revPBE predicts that a (11-20)-oriented CuInO2 surface [P3m1] (film 8.6 angstroms in thickness) has a work function φ of 4.54 eV.
r²SCAN gives Cs2PdPt2S4 [C2/m] (remark: doubtful: it includes the strain energy of another functional's geometry) a formation energy referenced to the Fmmm phases of Cs2Pt3S4 and Cs2Pd3S4 of -4.416 meV atom⁻¹.
HSE06@PBE predicts that a sheet of BiSbTe3 [C2/m] (2 layers) has an electron affinity χ of 4.17 eV.
GGA-PBE predicts that a (0001)-oriented C40 TaSi2 surface (film 6.6 angstroms in thickness) (remark: doubtful: it includes the strain energy of another functional's geometry) has a surface energy γ of 2.31 J m-2.
RPBE gives a (100)-oriented rutile VO2 surface (film 11.3 angstroms in thickness) a theoretical band-gap energy of 0.00 eV. As measured, bulk VO2 (monoclinic M1, P21/c) has a band gap of 0.6 eV.
PET-OMat-S (machine-learned potential) predicts that ZrNb3C2N2 [P3m1] (remark: without LO-TO splitting) has a highest Γ-point phonon frequency of 690 cm-1.
PBE+D3(BJ) predicts that a 2D slab of HfPtSe4 [C2/m] (1 monolayer) has a theoretical min. direct gap of 0.741 eV.
PBE+D3 predicts that a (11-20)-oriented Mg2CdZnO4 surface [P3m1] (film 6.6 angstroms in thickness) has a theoretical min. direct gap of 1.765 eV.
PET-MAD-S 1.6 (machine-learned potential) predicts that the (110) surface of CsTlClI [P4mm] (14.1 Å film) has a surface energy γ of 0.10 J m-2.
LDA gives a sheet of MoSn2S6 [R-3] (2 layers) (remark: doubtful: the cells may differ in a second way, such as a distortion that only some of them made, so their differences needn't come from the stated change) a work function φ of 6.08 eV.
GGA-PBEsol predicts that a (001) thin film of In (t ≈ 13 Å, outermost In atoms replaced with Al) has a work function φ of 4.04 eV.
GGA-PBE gives a (010)-oriented Na2CoRuO4 surface [C2/m] (film 7.6 angstroms in thickness) a theoretical band-gap energy of 0.00 eV.
HSE06@PBE gives a (001)-oriented YNbO4 surface [P2/c] (film 10.6 angstroms in thickness) an electron affinity χ of 2.87 eV.
r²SCAN predicts that Al3NPSb [Cm] has a cell volume per atom of 18.6 Å^3/atom.
r²SCAN gives a (110)-oriented SrCaPCl surface [P4/mmm] (film 6.1 angstroms in thickness) a surface energy γ of 0.33 J m-2.
WC predicts that a (11-20)-oriented wurtzite AlP surface (film 9.7 angstroms in thickness) (remark: doubtful: it includes the strain energy of another functional's geometry) has a surface energy γ of 0.91 J m-2.
PBE+D3(BJ) gives a sheet of In2TeSe [R3m] (1 layer) a formation enthalpy of -0.28 eV per atom.
HSE predicts that B4 MgO has a theoretical min. direct gap of 5.084 eV. As measured, MgO (rock salt, Fm-3m) has a band gap of 7.7 eV.
MACE-MPA-0 (machine-learned potential) gives the (11-20) surface of TiHfCN [R3m] (4.7 Å film) a surface energy γ of 3.10 J m-2.
GGA-PBEsol gives a (100)-oriented LiSc surface [P4/nmm] (film 6.4 angstroms in thickness) a D(E) averaged from about 0.2 eV below to about 0.2 eV above EF of 1.143 states/eV per atom.
HSE gives a substitutional Sb impurity at the S site (next to 4 Zn) in HgZn3S2Se2 [Amm2] (12.5% Sb substitution) a theoretical widest gap in the density of states around EF of 1.340 eV.
GGA-PBE predicts that a (10-10)-oriented ZrTa2C3 surface [P-3m1] (film 8.3 angstroms in thickness) (remark: doubtful: it includes the strain energy of another functional's geometry) has a surface energy γ of 3.58 J m-2.
PET-OMAD-S (machine-learned potential) predicts that chalcopyrite CuGaSe2 [I-42d] has a cell volume per atom of 21.5 Å^3/atom. In experiments on CuGaSe2 (I-42d), the volume is 21.76 Å³/atom (293 K, diffraction).
GGA-PBE predicts that a (100)-oriented ZrCuSiAs surface [P4/nmm] (film 3.6 angstroms in thickness) has a D(E) averaged from about 0.2 eV below to about 0.2 eV above EF of 0.634 states/eV per atom.
GGA-PBEsol gives a (111)-oriented fluorite-type SrCl2 surface [Fm-3m] (film 12.0 angstroms in thickness) an ionization potential of 7.23 eV.
optB88-vdW gives a (111)-oriented antifluorite Mg2Sn surface (film 11.7 angstroms in thickness) an electron affinity χ of 3.01 eV.
r²SCAN predicts that Ge3Si5C4 [Pm] has a formation enthalpy of 0.57 eV per atom.
LDA predicts that a 2D slab of GeBi2Se2Te2 [R3m] (2-layer-thick film) has a cleavage energy Ecl of 0.31 J m-2.
LDA gives a 2D slab of orthorhombic GeS [Pnma] (3-layer-thick film) an electron affinity χ of 3.81 eV. Measurements on GeS (Pnma) find an electron affinity of 4.11 eV (photoemission ionisation energy minus band gap).
PET-OMat-S (machine-learned potential) gives Ga3Al2PSb2As2 [Cm] a cell volume per atom of 25.5 Å^3/atom.
GGA-PBE predicts that a neutral vacant Hf site (8-fold site) in Hf3TiO8 [I-42m] (calculated in a cell of 24 atoms) has an average outward displacement of the defect's nearest neighbors of 0.257 angstrom and a largest displacement magnitude among host-lattice atoms of 0.528 angstrom.
r²SCAN gives a (010)-oriented Ge2SeTe surface [Cm] (film 8.1 angstroms in thickness) a surface energy γ of 0.28 J m-2.